Simulation summary

With DFT-PBE, we obtain for intermetallic La2NiCuZn2 (Pmc21, no. 26) a magnetization M of 0.00 Bohr magnetons per atom. Calculations on the potassium mercury fluoride KHgF3 (R-3c, no. 167) with DFT-r2SCAN yield a V/N of 17.4 Å³/atom. When KHgF3 (Cmmm) is measured, the volume is 17.15 Å³/atom (diffraction). Calculations on the zinc chromium sulfide Zn3CrS4 (I222, no. 23) with r²SCAN+rVV10 yield a V/N of 19.6 Å³/atom. With r²SCAN+U, we obtain for the cesium chromium fluoride CsCr2F5 (C2/m, no. 12) a density of 4.06 g/cm3 and an E_compound − E_competing phases of 55 meV atom⁻¹.